DFT results

| Compound | Space group | System | measured | Functional | Result |
|---|---|---|---|---|---|
| K2TlTaTe4 | I-42m | - | - | r2SCAN+rVV10 | calculated density 5.48 g/cm3; E_coh 3.56 eV atom⁻¹ |
| LaMgAl(011) surface | Imma | - | - | r²SCAN | γ_surf 1.11 J/m^2 |
| AuI2Br | P-1 | - | - | r2SCAN+rVV10 | volume 34.6 Å³ per atom |
| PaAuSi | I4_1md | - | - | r²SCAN | formation energy -0.53 eV atom⁻¹ |
| CaZnNH | P3m1 | - | - | HSE06 | calculated direct band gap 2.98 eV |
| PbGaB2O5F | Pmn21 | - | - | PBE | volume 13.0 Å³ per atom |
| RbCuHf2Te5 | P2_1/m | - | - | r²SCAN | formation energy -0.94 eV atom⁻¹ |
| delafossite AgCrO2 | R-3m | start: HSE06 | - | spin-polarised G0W0@HSE06 | energy of the lowest unoccupied d state relative to the CBM (G0W0 on HSE06) 0.20 eV |
| RbAlMoI7 | P2_1 | - | - | r2SCAN+rVV10 | magnetic moment 0.00 μ_B/atom |
| Sr2SiSe4 | P2_1/m | - | - | PBE | calculated density 4.30 g/cm3; energy relative to competing phases 5 meV atom⁻¹; E_coh 4.00 eV atom⁻¹ |
| BaCa(CO3)2 | R-3c | - | - | PBE0 | calculated bandgap 7.43 eV |
| Ti6Co16Si7 | R-3m | - | - | r²SCAN | volume 11.5 Å³ per atom |
| Mn3Se4 | Fd-3m | - | - | r²SCAN | calculated density 5.08 g/cm3; energy relative to competing phases 29 meV atom⁻¹; E_coh 3.63 eV atom⁻¹; total density of states (TDOS) at EF 0.39 per eV per atom |
| Hf2OSe3 | P-3m1 | - | - | HSE06 | calculated bandgap 1.00 eV |
| Li2Rh2Be15 | P-6m2 | - | - | PBE | calculated density 3.41 g/cm3; energy relative to competing phases -8 meV atom⁻¹; E_coh 3.96 eV atom⁻¹; total density of states (TDOS) at EF 0.22 per eV per atom |
| C2Cl6 | C2/m | - | C2Cl6 (Pnma): volume = 23.52 Å³/atom (296 K, diffraction) | r2SCAN+rVV10 | volume 21.8 Å³ per atom |
| RhPd4Zn5 | P4/mmm | - | - | r²SCAN | calculated density 10.32 g/cm3; energy relative to competing phases 11 meV atom⁻¹; E_coh 3.50 eV atom⁻¹; total density of states (TDOS) at EF 0.27 per eV per atom |
| BeSiO3 | Aem2 | - | - | r²SCAN | calculated density 2.70 g/cm3; energy relative to competing phases 26 meV atom⁻¹; E_coh 6.39 eV atom⁻¹ |
| lithium strontium vanadate | P6_3 | - | - | r2SCAN+rVV10 | calculated density 3.53 g/cm3; E_coh 5.70 eV atom⁻¹ |
| Cs2TlPBr6 | Fm-3m | - | - | HSE06 | calculated bandgap 1.19 eV |
| NiPtRh2O6 | R3 | - | - | r2SCAN+U | volume 10.6 Å³ per atom |
| CsCrS2 | R-3m | - | - | PBE | calculated direct band gap 1.47 eV |
| YSc3O6 | C2/c | - | - | PBE | calculated direct band gap 4.27 eV |
| Na2CdSe2 | I-42d | - | - | r2SCAN+rVV10 | magnetic moment 0.00 μ_B/atom |
| Ni7O8 | Fm-3m | - | - | PBE+U | calculated bandgap 1.43 eV |
| Tl2GeF6 | Fm-3m | - | - | r2SCAN+rVV10 | K0 28 GPa |
| HfSnS3 | Pnma | - | density = 5.578 g/cm³ (orthorhombic, calculated from X-ray cell) | r²SCAN | calculated density 5.29 g/cm3; energy relative to competing phases -15 meV atom⁻¹; E_coh 4.99 eV atom⁻¹ |
| SrBeSiO4 | P63 | - | - | DD-r2SCANH with spin-orbit coupling | offset of the lowest direct gap above the band gap computed with DD-r²SCANH 0.00 eV |
| LiFe4As4 | P4mm | - | - | r²SCAN | formation energy -0.11 eV atom⁻¹ |
| LiCdI3 | Pm | - | - | r2SCAN+rVV10 | calculated minimum vertical gap of the isolated monolayer minus its band gap 0.00 eV; ionisation energy of a free-standing layer 6.43 eV; vacuum level difference across the freestanding monolayer 1.11 eV; calculated band gap increase from bulk to freestanding monolayer -0.12 eV; areal magnetization of an isolated monolayer 0 μB per nm² |
| CrClF2 | P4_2/mnm | - | - | r2SCAN+U | calculated direct band gap 2.41 eV |
| Na2CoTiO4 | Pc | - | - | r²SCAN | volume 13.7 Å³ per atom |